{"formula": "RhPt3Zn4", "sg": "P4/mmm", "xc": "r²SCAN+SOC", "V/N [Å³ per atom]": 14}
{"formula": "tetragonal CuRh2W", "sg": "No. 139", "xc": "BEEF-vdW", "V/N [Å³ per atom]": 14}
{"formula": "CsScS2", "sg": "P63/mmc", "xc": "PET-OMAD-S+D3(BJ) (machine-learned potential)", "elastic stiffness coefficient c44 [GPa]": 34.59, "ν_VRH": 0.247, "polycrystalline P-wave velocity [km/s]": 4.899, "polycrystalline transverse sound velocity [km/s]": 2.839, "elastic Debye temperature θD [K]": 326.4}
{"formula": "NiAs-type PtSn", "case": "under biaxial strain of +1.5% in the (0001) plane", "xc": "r2SCAN", "remark": "without LO-TO splitting", "highest optical phonon frequency at Γ [cm⁻¹]": 190}
{"formula": "orthorhombic Au8BaLa2Sr", "sg": "No. 71", "xc": "vdW-DF3-opt2", "V/N [Å³ per atom]": 25}
{"formula": "triclinic CdSSe2TeZn3", "sg": "No. 1", "case": "+0.8% [001] uniaxial strain", "xc": "r2SCAN", "calculated minimum direct band gap [eV]": 1.482}
{"formula": "trigonal Al5As4InSb2", "sg": "No. 156", "xc": "PET-OMAD-S (machine-learned potential)", "V/N [Å³ per atom]": 26}
{"formula": "KF", "sg": "Fm-3m", "xc": "SCAN", "calculated minimum direct band gap [eV]": 6.889, "lab value": "band gap 10.7 eV (rocksalt)"}
{"formula": "tetragonal BiIn4Sb3", "sg": "No. 107", "xc": "LDA", "V/N [Å³ per atom]": 28}
{"formula": "monoclinic As2LuNaO7", "sg": "No. 5", "xc": "PBEsol", "E_form [eV atom⁻¹]": -2.0}
{"formula": "beta′-MoO3", "sg": "P21/c", "case": "+4.5% shear strain between [010] and [001]", "xc": "PBE0+SOC", "calculated minimum direct band gap [eV]": 3.610, "lab value": "MoO3 (orthorhombic alpha-MoO3, Pnma): smallest direct gap 3.2 eV (nanostructure, diffuse reflectance spectroscopy)"}
{"formula": "tetragonal germanium disulphide", "sg": "No. 122", "xc": "DD-RSH-CAM", "calculated minimum direct band gap [eV]": 4.343}